Within HSE06, RbO4Cl [F-43m, cubic] (on the lattice of CsO4Cl) is found to have a computed Eg of 6.72 eV.
barium fluorohydride [F-43m, cubic] was studied in PBE, where its computed Eg equals 3.82 eV.
Within GFN1-xTB (tight binding), PbSi4C5 [R3m, rhombohedral] is found to have a computed Eg of 1.38 eV.
Within r²SCAN, cubic potassium tantalum oxide is found to have a computed Eg of 2.58 eV. Experiment gives it a band gap of 3.62 eV (perovskite, cubic, 286 K, second of two analyses, Faraday effect).
W4Mo3N7 [P-6m2, hexagonal] (P-6m2 order with 7% unlike pairs) was studied in revTPSS, where its computed Eg equals 0.00 eV.
Within HSE06@PBE, Ga3AlP3As [Cm, monoclinic] is found to have a computed Eg of 2.09 eV.
MgZnO2 [R3m, rhombohedral] (+1.6% biaxial strain in the (0001) plane, other dimensions held) was studied in GLLB-SC, where its computed Eg equals 3.78 eV. In the lab, MgZnO2 (alloy, P63mc) shows a band gap of 4.5 eV (film).
Within HSE06, zinc germanium dinitride [R3m, rhombohedral] is found to have a computed Eg of 0.33 eV. Experimentally, ZnGeN2 (orthorhombic, Pna21) has a band gap of 3.3 eV (direct).
Pb3Zn2S3Se2 [Cm, monoclinic] (on the lattice of Cd3Zn2S3Se2) was studied in PBEsol, where its computed Eg equals 0.40 eV.
Within r²SCAN, TaWSi2C4 [P3m1] (-1.6% biaxial strain in the (0001) plane) is found to have a computed Eg of 0.00 eV.
Mg2ZnO3 [Immm] (-1.6% biaxial strain in the (010) plane) was studied in PBE, where its computed Eg equals 3.07 eV.
Within LDA+SOC, tetradymite-type Sb2SeTe2 is found to have a computed Eg of 0.22 eV. As measured, it has a band gap of 0.34 eV (296 K, optical transmission).
Within LDA, Zn3InGaO6 [R3m, rhombohedral] is found to have a computed Eg of 0.81 eV. As measured, Zn3InGaO6 (amorphous) has an optical gap of 2.95 eV (298 K, nominal target composition, film Zn content differs, Tauc plot).
wurtzite indium mononitride (-0.75% biaxial strain in the (0001) plane) was studied in PBE, where its computed Eg equals 0.00 eV. Experiment gives unstrained InN (wurtzite, P63mc) a band gap of 0.7 eV (298 K, approximate).
Pd2GeSi [Pmc2_1, orthorhombic] (+5.4% shear strain between [001] and [100]) was studied in rSCAN, where its computed Eg equals 0.00 eV.
SiGe [Pmma, orthorhombic] (+3% biaxial strain in the (010) plane, other dimensions held) was studied in LDA (VWN), where its computed Eg equals 0.00 eV. Experimentally, Si0.5Ge0.5 (alloy, amorphous) has an optical gap of 1.43 eV (film, hydrogenated a-Si,Ge:H, about 50 at.% Ge, magnetron sputtered, Tauc plot).
ruthenium monosilicide [P2_13, cubic] (on the lattice of CoSi) was studied in PBEsol, where its computed Eg equals 0.20 eV.
Cd2ZnTe3 [P3m1] (-3.6% biaxial strain in the (0001) plane) was studied in PBE, where its computed Eg equals 0.52 eV.
Within LDA, GeBi3SbTe7 [P3m1, trigonal] is found to have a computed Eg of 0.30 eV.
CdGeCS [Pmm2, orthorhombic] (on the lattice of ZnGeCS) was studied in PBE (remark: doubtful: so small a gap may close between the k-points), where its computed Eg equals 0.08 eV.
Within mBJ, zinc-blende GaAs [F-43m] is found to have a computed Eg of 1.14 eV. Experiment gives GaAs (F-43m) a band gap of 1.42 eV (cubic, direct).
Within PBEsol, Au2ZnSnSe4 [Aem2] is found to have a computed Eg of 0.00 eV.
LaBiAl2O6 [P4/mmm, tetragonal] was studied in PBEsol, where its computed Eg equals 2.81 eV.
Within LDA, Sn2SeTe [Cm] (+0.75% uniaxial strain along [001]) is found to have a computed Eg of 0.00 eV.
IrNi2Cu2Al5 [Cm, monoclinic] (-1% biaxial strain in the (001) plane) was studied in PBE, where its computed Eg equals 0.00 eV.
PbZnGeSe4 [I-4, tetragonal] was studied in r²SCAN, where its computed Eg equals 0.84 eV.
Within PBEsol, scandium orthotantalate [Cmmm, orthorhombic] (at 15 GPa) is found to have a computed Eg of 2.62 eV.
Within rev-vdW-DF2, PdCo3Ge2Si2 [Pm] is found to have a computed Eg of 0.00 eV.
Within LDA+U, Zn4Te3Se [P-43m] is found to have a computed Eg of 1.12 eV.
Within r²SCAN, Lu4AsPSe3 [P-6m2, hexagonal] is found to have a computed Eg of 0.00 eV.
B3PSb2 [P3m1, trigonal] (+2% biaxial strain in the (0001) plane) was studied in GW (G0W0@PBE), where its computed Eg equals 1.01 eV.
Within PBE, Nb2MnB2 [P4/mbm] (spins alternating (100) planes) is found to have a computed Eg of 0.00 eV.